DFT results

Mn2YCaSi2 in #99 / DFT-r2SCAN / E_form -0.56 eV per atom
BeNi4Zr in #191 / DFT-r2SCAN / E_form -0.36 eV per atom
wurtzite LiF in P63mc / DFT-r2SCAN / E_form -3.14 eV per atom [measured: LiF (Fm-3m): formation enthalpy = -616.9 kJ/mol (298 K, NIST-JANAF thermochemical tables)]
ZnSrO2 in #129 / DFT-r2SCAN / E_form -2.06 eV per atom
Co2O5P in #141 / DFT-r2SCAN / E_form -1.75 eV per atom
Ca9Sb2As4O2 in #87 / DFT-r2SCAN / E_form -1.72 eV per atom
Co2NiMg2Se5 in #115 / DFT-r2SCAN / E_form -0.73 eV per atom
Cr3MoO6 in R-3 / r2SCAN+U / E_form -2.26 eV per atom
Mn2LiO4 in #141 / DFT-r2SCAN / E_form -2.13 eV per atom [measured: Mn2LiO4 (Fd-3m): formation enthalpy = -1381 kJ/mol, or -2.044 eV/atom (298 K)]
K2MnCl6 in Fm-3m / r2SCAN+U / E_form -1.62 eV per atom
BaLuMgO5B in #100 / DFT-r2SCAN / E_form -3.15 eV per atom
Mn2CaSi2 in #139 / DFT-r2SCAN / E_form -0.49 eV per atom
CoLaO2F in #62 / DFT-r2SCAN / E_form -2.81 eV per atom
Mn2La2O3Se2 in #139 / DFT-r2SCAN / E_form -2.54 eV per atom
Li2ThO3 in C2/c / DFT-r2SCAN / E_form -2.90 eV per atom
layered CrLiO2 in #166 / r2SCAN+U / E_form -2.41 eV per atom
NaMn2GaO4 in I-42m / r2SCAN+U / E_form -2.02 eV per atom
Th2CBr in #194 / DFT-r2SCAN / E_form -0.95 eV per atom
BaMgSiO4 in I-4 / DFT-r2SCAN / E_form -3.10 eV per atom
Ga4Cu3Ni8Mn5 in #107 / DFT-r2SCAN / E_form -0.30 eV per atom
Heusler MnNi2Sb in #225 / DFT-PBE / E_form -0.09 eV per atom
Sr2FeZn3As4 in P3m1 / DFT-r2SCAN / E_form -0.72 eV per atom
cubic Laves phase Ni2Sc / DFT-r2SCAN / E_form -0.49 eV per atom [measured: formation enthalpy = -129 kJ/mol, or -0.446 eV per atom (give or take 0.024, by direct synthesis calorimetry)]
Co5Si2 in C2/m / DFT-r2SCAN / E_form -0.25 eV per atom
antifluorite Li2Te in Fm-3m / DFT-r2SCAN / E_form -1.20 eV per atom [measured: formation enthalpy = -85 kcal/mol (298 K)]
MnCoLaO6 in #149 / DFT-r2SCAN / E_form -2.11 eV per atom
SrMnFeAs2 in P-3m1 / DFT-r2SCAN / E_form -0.72 eV per atom
GaSr2BaO4F in #140 / DFT-r2SCAN / E_form -3.05 eV per atom